First-principles data

PBEsol predicts that Hf<sub>2</sub>Mo<sub>3</sub>N<sub>5</sub> in R-3m, rhombohedral has a density of 11.35 g/cm³, a mean distance to the nearest neighbour of 2.178 Å, a lattice constant a of 3.188 Å, a lattice constant c of 35.64 Å and a mean distance from the Mo site to its 6 nearest neighbours of 2.161 Å. LDA gives O<sub>6</sub>Sr<sub>2</sub>TiZr in P4mm, tetragonal a density of 5.350 g/cm³, a mean distance to the nearest neighbour of 2.084 Å, a lattice constant a of 3.967 Å and a lattice constant c of 8.095 Å. PBEsol predicts that Cr3ReSi4 in R3 has a density of 7.679 g/cm³, a mean distance to the nearest neighbour of 2.320 Å, a lattice constant a of 6.520 Å, a lattice constant c of 8.010 Å and a mean distance from the Re site to its 13 nearest neighbours of 2.655 Å. PBEsol predicts that Cu5Cl4Br in I4/mmm has a density of 5.513 g/cm³, a mean distance to the nearest neighbour of 2.448 Å, a lattice constant a of 3.608 Å, a lattice constant c of 24.96 Å and a mean distance from the Cu site to its 6 nearest neighbours of 2.533 Å. PBEsol gives B2 CuZr (uniaxial strain ∥ [110]: -0.5%) a density of 7.670 g/cm³, a mean distance to the nearest neighbour of 2.789 Å, a shortest distance from Zr to its first shell of neighbours of 2.789 Å, a longest distance from Zr to its first shell of neighbours of 2.795 Å and a mean transverse strain of 0.204 %. Experimentally, unstrained CuZr (amorphous) has a density of 7.3 g/cm³ (melt-spun metallic glass ribbon). r²SCAN predicts that I<sub>6</sub>Li<sub>2</sub>Pd in I4/mmm, tetragonal has a density of 4.481 g/cm³, a mean distance to the nearest neighbour of 2.958 Å, a lattice constant a of 8.646 Å, a lattice constant c of 8.742 Å and a mean distance from the Li site to its 8 nearest neighbours of 3.780 Å. PBEsol gives GePbSi<sub>14</sub> in P-42m, tetragonal a density of 3.312 g/cm³, a mean distance to the nearest neighbour of 2.377 Å, a lattice constant a of 5.524 Å, a lattice constant c of 11.06 Å and a mean distance from the Pb site to its 4 nearest neighbours of 2.577 Å. LDA predicts that Li8SnO6 in P63cm has a density of 3.201 g/cm³, a mean distance to the nearest neighbour of 1.909 Å, a lattice constant a of 5.535 Å, a lattice constant c of 10.57 Å and a mean distance from the Sn site to its 4 nearest neighbours of 1.947 Å. PBEsol gives purple plague (Al<sub>2</sub>Au) in Fm-3m, cubic a density of 7.711 g/cm³, a mean distance to the nearest neighbour of 2.599 Å, a lattice constant a of 6.001 Å and a mean distance from the Al site to its 4 nearest neighbours of 2.599 Å. Measurements on it find a density of 7.71 g/cm³ (fcc, X-ray density from lattice constant) and a = 5.999 Å (XRD). PBEsol predicts that CoGe<sub>2</sub>Pd<sub>3</sub>Si<sub>2</sub> in Pm, monoclinic has a density of 8.393 g/cm³, a mean distance to the nearest neighbour of 2.391 Å, a lattice constant a of 5.612 Å, a lattice constant b of 3.360 Å, a lattice constant c of 6.082 Å and a β of the conventional cell of 90.52 °. PBEsol predicts that rocksalt BP has a density of 3.507 g/cm³, a mean distance to the nearest neighbour of 2.147 Å, a lattice constant a of 4.293 Å and a shortest distance from B to another atom of 2.147 Å. Experiment gives BP (cubic, F-43m) a density of 2.97 g/cm³. LDA predicts that AgAuPd<sub>2</sub> in Cmmm, orthorhombic has a density of 13.99 g/cm³, a mean distance to the nearest neighbour of 2.712 Å, a lattice constant a of 2.844 Å, a lattice constant b of 4.649 Å, a lattice constant c of 9.292 Å and a mean distance from the Pd site to its 10 nearest neighbours of 2.748 Å. r²SCAN gives 4H-CSi a density of 3.225 g/cm³, a mean distance to the nearest neighbour of 1.884 Å, a lattice constant a of 3.077 Å, a lattice constant c of 10.07 Å and a shortest distance from Si to another atom of 1.883 Å. When CSi (P63mc) is measured, the density is 3.21 g/cm³ (4-layer polytype, ceramic, sintered, mixed 4H/6H, powder with 0.6 wt% O) and a = 3.081, c = 10.085 Å (4H). PBEsol predicts that AlFe<sub>2</sub>O<sub>9</sub>Ru<sub>3</sub> in Cmmm, orthorhombic (remark: not the ground state; doubtful) has a density of 6.165 g/cm³, a mean distance to the nearest neighbour of 1.902 Å, a lattice constant a of 5.899 Å, a lattice constant b of 15.93 Å, a lattice constant c of 3.358 Å and a mean distance from the Ru site to its 12 nearest neighbours of 2.617 Å. r²SCAN gives As<sub>4</sub>Cd<sub>2</sub>NbSb in Pmm2, orthorhombic a density of 5.415 g/cm³, a mean distance to the nearest neighbour of 2.566 Å, a lattice constant a of 4.255 Å, a lattice constant b of 8.827 Å, a lattice constant c of 6.035 Å and a mean distance from the Nb site to its 4 nearest neighbours of 2.470 Å. PBE predicts that cubic O<sub>3</sub>PbTi in Pm-3m, cubic (input space group Pmmm, No. 47) has a density of 8.064 g/cm³, a mean distance to the nearest neighbour of 2.148 Å, a lattice constant a of 3.966 Å and a shortest distance from Pb to another atom of 2.805 Å. As measured, it has a = 3.97 Å (cubic). As measured, O3PbTi (P4mm) has a density of 7.9 g/cm³ (single crystal). PBE gives Al10P8SbAs in Pm a density of 2.703 g/cm³, a mean distance to the nearest neighbour of 2.398 Å, a lattice constant a of 6.852 Å, a lattice constant b of 3.959 Å, a lattice constant c of 16.34 Å and a β of the conventional cell of 98.00 °. PBE gives GeHfLa<sub>2</sub>O<sub>7</sub> in Cm, monoclinic (under 5 GPa) a density of 7.307 g/cm³, a mean distance to the nearest neighbour of 2.018 Å and a mean distance from the La site to its first shell of neighbours of 2.573 Å. LDA gives Bi<sub>2</sub>LaLiO<sub>7</sub> in I-4m2, tetragonal a density of 7.041 g/cm³, a mean distance to the nearest neighbour of 2.117 Å, a lattice constant a of 4.029 Å, a lattice constant c of 19.63 Å and a mean distance from the Bi site to its 5 nearest neighbours of 2.085 Å. PBEsol gives LaO<sub>7</sub>Ta<sub>2</sub>Tl in P4/mmm, tetragonal a density of 8.184 g/cm³, a mean distance to the nearest neighbour of 2.105 Å, a lattice constant a of 3.863 Å, a lattice constant c of 11.11 Å and a mean distance from the Tl site to its 8 nearest neighbours of 3.111 Å. PBE predicts that LaNaO<sub>6</sub>Sn<sub>2</sub> in Imm2, orthorhombic (under 12 GPa) has a density of 6.657 g/cm³, a mean distance to the nearest neighbour of 2.091 Å and a shortest distance from Sn to another atom of 2.034 Å. r²SCAN predicts that GePdSi in P4/nmm, tetragonal has a density of 7.017 g/cm³, a mean distance to the nearest neighbour of 2.544 Å, a lattice constant a of 3.666 Å, a lattice constant c of 7.293 Å and a mean distance from the Si site to its 12 nearest neighbours of 2.846 Å. r²SCAN gives CoGePt<sub>3</sub>Si<sub>3</sub> in Pm, monoclinic a density of 11.49 g/cm³, a mean distance to the nearest neighbour of 2.363 Å, a lattice constant a of 5.463 Å, a lattice constant b of 3.541 Å, a lattice constant c of 5.986 Å and a β of the conventional cell of 90.41 °. PBEsol predicts that NaNiO2 in P-1 has a density of 4.820 g/cm³, a mean distance to the nearest neighbour of 2.000 Å, a lattice constant a of 2.834 Å, a lattice constant b of 3.027 Å, a lattice constant c of 5.400 Å and a mean distance from the Ni site to its 4 nearest neighbours of 1.896 Å. In experiments on NaNiO2 (monoclinic low-temperature form, C2/m), the density is 4.72 g/cm³.